First-principles data

formula; space group; case; theory; remark; result; lab value
orthorhombic La3In8Pb; Pmmm, #47; point defect Cd(In) (site 3 of 5), dopant: Cd, 12.5%; PBE+D3(BJ); doubtful; density of states within about 0.4 eV of the Fermi energy 0.482 states/eV per atom; -
trigonal ordered Ga0.5Al0.5N; P3m1, #156; neutral point defect Ga(i), 32-atom host supercell; PBEsol; doubtful: the moment doesn't fit the electron count, so bands are partly filled on this k-mesh; "calculated maximum gap around the Fermi energy 0.890 eV; calculated energy separation between the highest filled and lowest empty states 0.000 eV"; -
tetragonal Sr2AgO4; I4/mmm, #139; -; LDA; doubtful: it includes the strain energy of another functional's geometry; enthalpy of formation -1.93 eV/atom; -
orthorhombic HFeSe2; Pnma, #62; (100) slab, 11.9 Å thick film; PBEsol; doubtful; surface energy per unit area 0.56 J/m2; -
Fe2AlB2; Cmmm; (100) surface, 7.2 Å film; r2SCAN; -; "density of states within about 0.2 eV of the Fermi energy 0.494 states/eV per atom; electron spin polarization in an energy window around E_F -21.44 %; largest local spin magnetic moment μ_spin 1.970 μ_B"; -
CuGaAl; -; (110) film, with a thickness of about 8 Å; LDA; -; E_vac − E_F 4.98 eV; -
Zr2Zn; -; (100) film, with a thickness of about 8 Å; r2SCAN; -; density of states within about 0.2 eV of the Fermi energy 1.060 states/eV per atom; -
orthorhombic ordered CdS0.8Se0.2; Imm2, #44; (100) slab, 4.2 Å thick film; HSE06@PBE; -; ionization potential (IP) 6.57 eV; -
rhombohedral antimony selenide; -; sheet, 1 monolayer; HSE06; -; ionization potential (IP) 5.74 eV; Sb2Se3 (orthorhombic, Pbnm setting, Pnma): ionisation energy = 5.13 eV ((100) face, XPS valence band edge and secondary electron cut-off)
trigonal ordered MoS1.25Se0.75; P3m1, #156; -; PBE+D3(BJ); -; "lattice parameter a 3.195 Å; lattice constant c 24.66 Å"; -
cubic TiGa3; Pm-3m, #221; -; r2SCAN; -; "lattice parameter a 3.951 Å; density 6.923 g/cc; average nearest-neighbor distance 2.793 Å; shortest interatomic distance 2.793 Å"; -
ZrSiO4; I41/amd; -; PBE; -; enthalpy of formation -3.11 eV/atom; formation enthalpy = -2033.4 kJ/mol (zircon)
rhombohedral BiI3; R-3; -; r2SCAN+D3(BJ); -; atomic volume 43.6 Å³/atom; volume = 42.23 Å³/atom (diffraction)
monoclinic MgZn5O6; C2, #5; (100) slab, 9.7 Å thick film; PBE+D3(BJ); -; electron affinity (EA) 4.61 eV; -
BaPbSSe; R3m; (11-20) surface, 4.5 Å film; HSE06@PBE; -; calculated smallest direct gap 3.068 eV; -
tetragonal YTiGe; P4/nmm, #129; -; optB88-vdW; -; density of states within about 0.4 eV of the Fermi energy 1.053 states/eV per atom; -
ordered W0.5Mo0.5S2; -; neutral point defect W(Mo) in a sheet, 36-site supercell, all Δμ = 0 relative to the elemental phases; MACE-MPA-0 (machine-learned potential); -; formation energy E_f 0.10 eV; -
monoclinic TiSnSe4; P2/m, #10; sheet, 1 monolayer; LDA; doubtful: it includes the strain energy of another functional's geometry; enthalpy of formation -0.61 eV/atom; -
monoclinic MoSSe; C2/m, #12; sheet, 2-layer stack; BLYP; -; directionally averaged hole effective mass (harmonic mean) 1.185 m₀; -
tetragonal ordered In0.5Al0.5Sb; P-4m2, #115; neutral point defect Al(Sb), 32-site supercell, all Δμ = 0 relative to the elemental phases; PBEsol; -; formation energy E_f 2.08 eV; -
scandium aluminate perovskite; -; (001) slab, 4.9 Å thick film; PBE; doubtful: it includes the strain energy of another functional's geometry; surface energy per unit area 1.56 J/m2; -
InN; F-43m; C substituting for N, 1 in 16; PBEsol; -; substitution energy E_sub 3.15 eV; -
monoclinic Sc2AlN3; C2/c, #15; (010) slab, 13.9 Å thick film; PBEsol; -; electron affinity (EA) 3.56 eV; -
rutile (titanium dioxide); -; (001) slab, 4.4 Å thick film; HSE06; -; electron affinity (EA) 3.24 eV; TiO2 (rutile, P42/mnm): electron affinity = 4 eV (single crystal, derived from Au barrier height, assuming effective mass 9 m0, Au Schottky barrier)